rutile TiO2(100) surface in P4_2/mnm, film 11.5 angstroms in thickness by DFT-r2SCAN → ionization potential 8.03 eV [experiment: TiO2 (P42/mnm): ionisation energy = 8.2 eV ((110) face)]
RhCo(10-10) surface in P6_3/mmc, film 9.0 angstroms in thickness by vdW-DF2 → density of states within about 0.2 eV of the Fermi level 1.430 states/eV per atom, spin polarisation near the Fermi level -36.47 %, largest spin moment on one atom 1.864 μB
Ge2SiC in P-4m2 by DFT-PBEsol → density of states within about 0.4 eV of the Fermi level 0.099 states/eV per atom
RhCu(11-20) surface in P-6m2, film 4.0 angstroms in thickness by DFT (LDA) → calculated band gap 0.00 eV
MgPb3I8 in P2/m, neutral H interstitial, relative to the pure elements, supercell of 24 atoms by rSCAN (remark: doubtful: it includes the strain energy of another functional's geometry) → formation energy 2.16 eV
LaZnO2 in P4/mmm by MACE-MPA-0 (machine-learned potential) → volume 13.8 Å³ per atom
Zr3Ga2 in P4/mbm, (100) surface, 10.9 Å film by DFT (LDA) → work function 3.97 eV
MnGaSn in P4/nmm, (100) surface, 8.1 Å film by DFT (LDA) → net magnetic moment 0.81 μB per atom
LaOH in P4/nmm by DFT-PBE → lattice constant a 8.083 Å, lattice constant c 5.717 Å [experiment: a = 8.076, c = 5.726 Å (synchrotron X-ray powder diffraction)]
ordered Sn0.5Ge0.25Si0.25(11-20) surface in R3m, H-terminated 4.2 Å slab by DFT-PBEsol → distance between the film's outermost nuclei other than H 2.294 Å, shortest distance between two atoms other than H 2.391 Å
TiSnO4 in I-4m2 by DFT-HSE06 → calculated band gap 3.88 eV
Pd2Pt4Ge3(010) surface in Amm2, film 11.5 angstroms in thickness by DFT-PBE (remark: doubtful: the k-mesh, or the interpolation on it, may be too coarse) → density of states within about 0.2 eV of the Fermi level 0.335 states/eV per atom